Calculated properties

[PBE] CdZn3O4 (P3m1), -0.75% biaxial strain in the (0001) plane: calculated minimum vertical band gap = 0.160 eV [experiment: CdZn3O4 (alloy, P63mc): band gap = 2.46 eV (film, near-band-edge luminescence)]
[Stillinger-Weber (force field)] Hg₇S₆Se (No. 160): elastic tensor component C44 = 21.03 GPa, Poisson's ratio νH in the Hill approximation = 0.342, longitudinal sound velocity vl (polycrystalline) = 3.528 km/s, transverse sound velocity vt of the polycrystalline aggregate = 1.730 km/s, Debye temperature (elastic) = 196.5 K
[PBE] Ta3Nb2C5 (C2/m), +2.4% biaxial strain in the (001) plane, other dimensions held: electronic DOS in a window of about ±0.2 eV centered on the Fermi energy = 0.351 states/eV per atom, E_strain = 29.23 meV atom⁻¹, average in-plane stress (tensile positive) = 16.46 GPa
[LDA (VWN)] AuBiH₄ (No. 65), pressure: 1.5 GPa: electronic DOS in a window of about ±0.2 eV centered on the Fermi energy = 0.250 states/eV per atom
[PBEsol] Ga7AlP3As5 (Cm): volume per atom = 21.7 Å³ per atom
[PBEsol] ordered In₀.₇₅Ga₀.₂₅As (No. 156): enthalpy of formation = -0.20 eV atom⁻¹
[PBEsol] fcc copper (remark: doubtful): longitudinal sound velocity vl (polycrystalline) = 5.275 km/s, transverse sound velocity vt of the polycrystalline aggregate = 2.566 km/s, Debye temperature (elastic) = 383.0 K [experiment: longitudinal speed of sound = 5 km/s (298 K), transverse speed of sound = 2.27 km/s (approximate), Debye temperature = 344 K (fcc, 0 K, from elastic constants)]
[PBE] cerium hexaboride (No. 221), -0.5% uniaxial deformation along [111]: magnetization M = 0.11 μB/atom
[LDA] Fe₂Co₃Ni₃ (No. 115), (001)-plane biaxial strain: -1%: electronic DOS in a window of about ±0.2 eV centered on the Fermi energy = 0.896 states/eV per atom, spin polarisation of the electronic states near the Fermi level = -30.18 %, maximum site-projected spin moment = 2.558 μ_B, E_strain = 2.017 meV atom⁻¹, average in-plane stress (tensile positive) = -2.991 GPa
[PBEsol] PbI2, sheet: calculated Eg = 2.43 eV
[PBEsol] TiSnGe₂O₈ (No. 65): min. optical phonon freq. at Γ (imag. as negative) = 125.1 cm-1, mean clamped-ion dielectric constant = 5.210, mean long-wavelength refractive index = 2.283
[PBEsol] GaAlAsSb (R3m), +2.4% biaxial strain in the (0001) plane: cell parameter a = 4.289 Å, c = 20.27 Å, calculated density = 4.526 g/cm^3, average nearest-neighbor distance = 2.537 Å, smallest first-neighbour distance of gallium = 2.579 Å, d_max from Ga to its first coordination shell = 2.650 Å